DFT (PBEsol) predicts that orthorhombic CuFeB<sub>2</sub> in No. 44 has a minimum optical phonon frequency ω<sub>min</sub> at the Γ point (imaginary modes negative) of 155.9 cm^-1.
MACE-MPA-0 (machine-learned potential) gives Ca2AuMg in P4/mmm a polycrystalline shear modulus in the Voigt-Reuss-Hill approximation of 16.34 GPa, a Young's modulus (Voigt–Reuss–Hill average) of 41.56 GPa, a single-crystal elastic constant C11 of 53.42 GPa, a single-crystal elastic constant C12 of 11.60 GPa, a single-crystal elastic constant C13 of 24.40 GPa and a single-crystal elastic constant C33 of 45.68 GPa.
PET-OMat-S (machine-learned potential) gives tetragonal GaCu<sub>2</sub>AsSe<sub>4</sub> in No. 121 a minimum optical phonon frequency ω<sub>min</sub> at the Γ point (imaginary modes negative) of 52.22 cm^-1.
PET-MAD-S 1.6 (machine-learned potential) predicts that CsRbAu2Cl2F4 in Cm has a ΔH<sub>f</sub> of -1.71 eV atom⁻¹.
MS2 gives Au2AgGa in I4/mmm (remark: doubtful: it includes the strain energy of another functional's geometry) a ΔH<sub>f</sub> of -0.12 eV atom⁻¹.
DFT (PBEsol) gives Ba2Sb in Fm-3m a ΔH<sub>f</sub> of -0.87 eV atom⁻¹.
DFT (PBEsol) predicts that hexagonal AlCu<sub>2</sub>Ag in No. 187 has an incompressibility of 131 GPa.
When Si0.5Ge0.5 (diamond-type random alloy, Fd-3m) is measured, the highest zone-centre phonon is 490 cm⁻¹ (film, 300 K, Raman scattering). DFT-LDA gives SiGe in P3m1 (at 3 GPa) (remark: without LO-TO splitting) an ω<sub>max</sub>(Γ) of 430 cm^-1.
TM gives tetragonal MoO<sub>2</sub> (+3.6% shear deformation between [110] and [001]) a net magnetic moment μ of 0.67 μ_B/atom.
DFT (PBEsol) gives RbSnP in R3m a minimum optical phonon frequency ω<sub>min</sub> at the Γ point (imaginary modes negative) of 73.40 cm^-1.
WC predicts that monoclinic Bi<sub>4</sub>AlIn<sub>3</sub> in No. 6 has an electronic DOS in a window of about ±0.2 eV centered on the Fermi energy of 0.053 states/eV per atom.
DFT (PBEsol) gives RbGaAsH in P3m1 (remark: doubtful) a static relative permittivity of 12.0.
SevenNet-0 (machine-learned potential) gives orthorhombic PtZr<sub>2</sub>Si<sub>2</sub> in No. 71 a polycrystalline shear modulus in the Voigt-Reuss-Hill approximation of 57.55 GPa, a Young's modulus (Voigt–Reuss–Hill average) of 155.2 GPa, a Poisson's ratio (Hill) of 0.348, a longitudinal wave velocity of the polycrystalline aggregate of 5.426 km/s, a polycrystalline shear wave velocity of 2.619 km/s and an elastic Debye temperature θ<sub>D</sub> of 339.7 K.
DFT (PBEsol) predicts that orthorhombic NiCoRuW in No. 47 has a Poisson's ratio (Hill) of 0.282, a longitudinal wave velocity of the polycrystalline aggregate of 6.093 km/s, a polycrystalline shear wave velocity of 3.356 km/s and an elastic Debye temperature θ<sub>D</sub> of 482.8 K.
DFT (PBEsol) predicts that anatase HfO<sub>2</sub> has a minimum optical phonon frequency ω<sub>min</sub> at the Γ point (imaginary modes negative) of 112.9 cm^-1.
TM gives NbMoPd in P4/nmm (-1% biaxial strain in the (001) plane) an electronic DOS in a window of about ±0.2 eV centered on the Fermi energy of 0.659 states/eV per atom, a strain energy E<sub>s</sub> of 3.358 meV/atom and a direction-averaged in-plane stress σ<sub>ip</sub> (positive for tension) of -3.305 GPa.